We ran rMS-RPBEl on lead substituting for indium (site 2 of 2) in Pt$_{4}$Pd$_{5}$In$_{4}$ (P$\bar{1}$) (1 in 8) and found that its average DOS within approximately ±0.4 eV of the Fermi level is 0.465 states/eV per atom.
We ran GGA-PBEsol on gallium substituting for germanium in Y$_{2}$Rh$_{3}$Ge (R$\bar{3}$m) (1 in 4) and found that its average DOS within approximately ±0.4 eV of the Fermi level is 0.540 states/eV per atom.
When a neutral magnesium-on-tin antisite in MgSnSi$_{2}$O$_{6}$ (C2/c) (60-atom cell, from the pure elements) is calculated with LDA (remark: doubtful: it includes the strain energy of another functional's geometry), the defect formation energy is -2.7 eV.
When Rh$_{8}$Co (I4/mmm) is calculated with r2SCAN+rVV10 (remark: not the ground state), the average DOS within approximately ±0.2 eV of the Fermi level is 1.426 states/eV per atom, the spin polarisation near the Fermi level is 18.35 % and the highest spin moment of any atom is 2.097 μ_B.
When a (110) film of TaOsSb (about 13 Å thick (on the ordered crystal's own axes), with As for the outermost Sb) is calculated with BLYP, the average DOS within approximately ±0.2 eV of the Fermi level is 0.313 states/eV per atom.
When the (010) surface of SrN6 (Fddd) (5.7 Å film) is calculated with GGA-PBEsol, the theoretical E$_{g}$ (direct) is 3.953 eV.
We ran HISS on BiInSe3 (Pnma) and found that its theoretical E$_{g}$ (direct) is 2.354 eV.
We ran HSE on CaY$_{3}$ (P$\bar{6}$m2) and found that its average DOS within approximately ±0.4 eV of the Fermi level is 1.284 states/eV per atom.
We ran GGA-PBEsol on cobalt substituting for manganese in TaMnB$_{4}$ (P6/mmm) (1 in 8) and found that its substitutional energy is 0.9 eV.
We ran EV93 on Ba3Zr2TiO9 (P-3m1) and found that its theoretical largest eigenvalue gap in the neighborhood of the Fermi level is 2.745 eV and its theoretical energy gap between occupied and unoccupied states is 2.745 eV.
When a neutral P interstitial in LaHfP2 (R-3m) (28-atom cell) is calculated with r²SCAN, the largest displacement magnitude among host-lattice atoms is 0.185 Å.
When carbon substituting for nitrogen (next to 4 Hf and 2 W) in HfW$_{3}$N$_{2}$ (P4mm) (1 in 8) is calculated with vdW-DF (remark: doubtful: it includes the strain energy of another functional's geometry), the substitutional energy is 1.8 eV.
When a neutral germanium-site vacancy in MgPtPdGe (F$\bar{4}$3m) (32-atom cell) is calculated with r²SCAN, the average DOS within approximately ±0.4 eV of the Fermi level is 0.427 states/eV per atom.
We ran r2SCAN+rVV10 on lead substituting for silver in AgNCO (P2$_{1}$/m) (1 in 8) and found that its substitutional energy is 0.4 eV.
When zinc substituting for cobalt in TaNbCo (Fmmm) (1 in 12) is calculated with HSE, the substitutional energy is 0.6 eV.
We ran GW (G₀W₀@r2SCAN) on a neutral tellurium-site vacancy (site 1 of 4) in Cd$_{4}$ZnSeTe$_{4}$ (Cm) (30-atom cell) and found that its theoretical largest eigenvalue gap in the neighborhood of the Fermi level is 1.468 eV and its theoretical energy gap between occupied and unoccupied states is 1.468 eV.
We ran HSE on Sb substituting for Te in YAsTe (Pnma) (1 in 8) (remark: doubtful: it includes the strain energy of another functional's geometry) and found that its substitutional energy is 1.8 eV.
We ran rev-vdW-DF2 on a neutral Ta vacancy (site 1 of 3) in Ta7Nb9 (Pm-3m) (32-atom cell, Nb-rich) (remark: doubtful: it includes the strain energy of another functional's geometry) and found that its defect formation energy is 2.5 eV.
We ran HSEsol on lithium zirconate (Cmmm) and found that its theoretical energy gap is 5.1 eV. Experiment gives Li2ZrO3 (C2/c) a smallest direct gap of 5.5 eV (powder, UV-vis diffuse reflectance).
When bismuth substituting for tin (site 2 of 3) in Sn$_{3}$GeSi$_{6}$ (R3m) (1 in 12) is calculated with LDA, the theoretical energy gap between occupied and unoccupied states is 0.000 eV.
We ran HSEsol on the (0 0 1) surface plane of Ti$_{6}$C$_{2}$O (P4$_{2}$/mnm) (13.7 Å film) and found that its theoretical energy gap is 0.0 eV.
We ran HSE on a neutral calcium-on-iridium antisite in BaCaIr$_{2}$N$_{2}$ (P$\bar{4}$m2) (24-atom cell) and found that its average DOS within approximately ±0.4 eV of the Fermi level is 0.291 states/eV per atom.
We ran HSE on Cl substituting for O (3-fold site) in CsOsNO3 (Pnma) (1 in 12) and found that its theoretical largest eigenvalue gap in the neighborhood of the Fermi level is 2.003 eV, its theoretical energy gap between occupied and unoccupied states is 1.981 eV, its net spin magnetisation per cell is 1 μ_B and its highest spin moment of any atom is 0.322 μ_B.
When selenium substituting for tellurium (next to 3 Cd and 1 Hg) in MgCd$_{2}$Hg$_{4}$Te$_{7}$ (Cm) (1 in 21) is calculated with HSE (remark: doubtful: it includes the strain energy of another functional's geometry), the substitutional energy is -0.2 eV.